1. KAgF4 [I4/mcm]: DFT (PBEsol) calculated widest gap in the density of states around EF 3.862 eV, calculated E_LUMO − E_HOMO 1.865 eV
2. Br6SnZr [#148]: TASK calculated widest gap in the density of states around EF 2.487 eV, calculated E_LUMO − E_HOMO 2.487 eV
3. MnNa2Se4Sn [#81], neutral Na-site vacancy (V_Na) (site 1 of 2), simulation box of 32 atoms: B1WC calculated widest gap in the density of states around EF 1.411 eV, calculated E_LUMO − E_HOMO 0.507 eV, net magnetic moment of the simulation cell (spin only) 1 μB, maximum spin magnetic moment on a single atom 4.406 μB
4. Co3C2Se2O10 [C2/m]: HSE12 calculated widest gap in the density of states around EF 3.956 eV, calculated E_LUMO − E_HOMO 3.956 eV, maximum spin magnetic moment on a single atom 2.722 μB
5. ClISn [#62], neutral Sn-site vacancy (V_Sn), simulation box of 24 atoms: HSE06@PBE (remark: doubtful) calculated widest gap in the density of states around EF 1.682 eV
6. Ag2CdGeS4 [Pna21], Sn substituting for Ge, 1 in 4: PBEsol+D3 calculated widest gap in the density of states around EF 0.685 eV, calculated E_LUMO − E_HOMO 0.685 eV [observed: undoped Ag2CdGeS4 (orthorhombic, Pna2_1, Pna21): band gap = 2.32 eV]
7. powellite (calcium molybdate), Ti substitutional on Ca (Ti_Ca), sublattice concentration 1/4: hybrid DFT (HSE06) calculated widest gap in the density of states around EF 2.077 eV, calculated E_LUMO − E_HOMO 0.000 eV, net magnetic moment of the simulation cell (spin only) 2 μB, maximum spin magnetic moment on a single atom 1.138 μB [observed: undoped CaMoO4 (I41/a): band gap = 4.76 eV (single crystal, optical absorption edge)]
8. K2N6NiO12Pb [#202], neutral N-site vacancy (V_N), simulation box of 44 atoms: hybrid DFT (HSE06) calculated widest gap in the density of states around EF 2.812 eV, calculated E_LUMO − E_HOMO 2.812 eV, net magnetic moment of the simulation cell (spin only) 5 μB, maximum spin magnetic moment on a single atom 1.643 μB
9. zinc selenite (ZnSeO3) [#62], Cd substitutional on Zn (Cd_Zn), sublattice concentration 1/8: DD-RSH-CAM calculated widest gap in the density of states around EF 6.292 eV, calculated E_LUMO − E_HOMO 6.292 eV
10. Al2BiFeO6 [#146], neutral Al-site vacancy (V_Al) (site 2 of 2), simulation box of 40 atoms: DFT (r2SCAN) (remark: not the ground state) calculated widest gap in the density of states around EF 0.275 eV, calculated E_LUMO − E_HOMO 0.137 eV
11. Cd2MgO7Zn4 [#8], neutral O self-interstitial (O_i), simulation box of 42 atoms: DFT (LDA) calculated widest gap in the density of states around EF 0.923 eV, calculated E_LUMO − E_HOMO 0.923 eV
12. digallium tritelluride (Ga2Te3) [#109]: GW (G0W0 from r2SCAN) calculated widest gap in the density of states around EF 1.895 eV, calculated E_LUMO − E_HOMO 1.895 eV [observed: Ga2Te3 (F-43m): band gap = 1.3 eV]
13. monoclinic indium niobate, P substitutional on O (P_O) (next to 1 Nb), sublattice concentration 1/16: hybrid DFT (HSE06) calculated widest gap in the density of states around EF 2.048 eV, calculated E_LUMO − E_HOMO 2.048 eV, net magnetic moment of the simulation cell (spin only) 1 μB, maximum spin magnetic moment on a single atom 0.496 μB
14. ordered Cd0.8Hg0.2S0.6Te0.4 [#8]: r2SCAN0 calculated widest gap in the density of states around EF 1.184 eV, calculated E_LUMO − E_HOMO 1.184 eV
15. ordered Sn6Ge0.5Si0.5O8 [#156], neutral Sn self-interstitial (Sn_i), simulation box of 30 atoms: hybrid DFT (HSE06) calculated widest gap in the density of states around EF 2.018 eV, calculated E_LUMO − E_HOMO 0.000 eV
16. Ba18K18Sb17Te [#160]: r2SCAN+rVV10 calculated widest gap in the density of states around EF 0.976 eV, calculated E_LUMO − E_HOMO 0.000 eV
17. N6OP4 [#58], Sb substitutional on N (Sb_N) (3-fold site), sublattice concentration 1/24: PBE0 calculated widest gap in the density of states around EF 4.913 eV, calculated E_LUMO − E_HOMO 4.913 eV
18. chalcopyrite BCuSe2, Al substitutional on Cu (Al_Cu), sublattice concentration 1/10: optB86b-vdW (remark: doubtful: the moment doesn't fit the electron count, so bands are partly filled on this k-mesh) calculated widest gap in the density of states around EF 1.087 eV, calculated E_LUMO − E_HOMO 0.000 eV
19. ordered Sr1.25Ca0.75Si [#6], neutral Si-site vacancy (V_Si) (site 1 of 4), simulation box of 24 atoms: DFT (LDA) calculated widest gap in the density of states around EF 0.281 eV, calculated E_LUMO − E_HOMO 0.026 eV
20. tantala (Ta2O5) [#65], Mo substitutional on Ta (Mo_Ta), 25% Mo-doped: DD-RSH-CAM (remark: doubtful) calculated widest gap in the density of states around EF 2.321 eV [observed: undoped Ta2O5 (phase not stated): band gap = 4.1 eV (approximate value)]
21. K3Ta2NbO9 [Cmmm]: DFT (PBEsol) calculated widest gap in the density of states around EF 1.887 eV, calculated E_LUMO − E_HOMO 1.887 eV
22. pyrite-type PbO2 [Pa-3], Ag substituting for Pb, 1 in 8: hybrid DFT (HSE06) (remark: doubtful: the moment doesn't fit the electron count, so bands are partly filled on this k-mesh) calculated widest gap in the density of states around EF 0.393 eV, calculated E_LUMO − E_HOMO 0.000 eV, net magnetic moment of the simulation cell (spin only) 0.750 μB, maximum spin magnetic moment on a single atom 0.331 μB [observed: undoped PbO2 (β, P42/mnm): optical gap = 1.7 eV]
23. In2Ga2SSe3 [P3m1], neutral Ga vacancy (site 2 of 4), 48-atom cell: r2SCAN+D3(BJ) (remark: doubtful: the moment doesn't fit the electron count, so bands are partly filled on this k-mesh) calculated widest gap in the density of states around EF 0.345 eV, calculated E_LUMO − E_HOMO 0.000 eV
24. CsScCdBr6 [P312]: AM05 calculated widest gap in the density of states around EF 2.871 eV, calculated E_LUMO − E_HOMO 2.871 eV
25. LuTaO4 [P2/c]: hybrid DFT (HSE06) (remark: doubtful: this method may have relaxed the cell to another structure than the given one) calculated widest gap in the density of states around EF 6.070 eV, calculated E_LUMO − E_HOMO 6.070 eV
26. F6InLi2Na [#146], neutral Li-on-Na antisite (Li_Na), simulation box of 40 atoms: DD-r2SCANH calculated widest gap in the density of states around EF 11.48 eV, calculated E_LUMO − E_HOMO 11.48 eV
27. chalcopyrite AIS [#122], Hf substitutional on In (Hf_In), sublattice concentration 1/10: optB88-vdW calculated widest gap in the density of states around EF 0.516 eV, calculated E_LUMO − E_HOMO 0.000 eV [observed: undoped AgInS2 (I-42d): band gap = 1.87 eV (300 K)]
28. Mg2O3Zn [#65], Cd substitutional on Mg (Cd_Mg) (site 1 of 3), sublattice concentration 1/16: DD-PBE0 calculated widest gap in the density of states around EF 4.847 eV, calculated E_LUMO − E_HOMO 4.847 eV
29. Ca3Se4Sn [#65]: DFT (PBEsol) calculated widest gap in the density of states around EF 1.567 eV, calculated E_LUMO − E_HOMO 1.567 eV
30. BrCaHS [#186]: B3LYP calculated widest gap in the density of states around EF 5.553 eV, calculated E_LUMO − E_HOMO 5.553 eV
31. CdSSe5Zn5 [#156], neutral Se-site vacancy (V_Se) (site 5 of 5), simulation box of 36 atoms: HSEsol calculated widest gap in the density of states around EF 2.074 eV, calculated E_LUMO − E_HOMO 2.074 eV
32. Ga3Al5As6Sb2 [R3m], Ge substituting for As (site 4 of 6), 5.56% Ge: hybrid DFT (HSE06) calculated widest gap in the density of states around EF 0.868 eV, calculated E_LUMO − E_HOMO 0.000 eV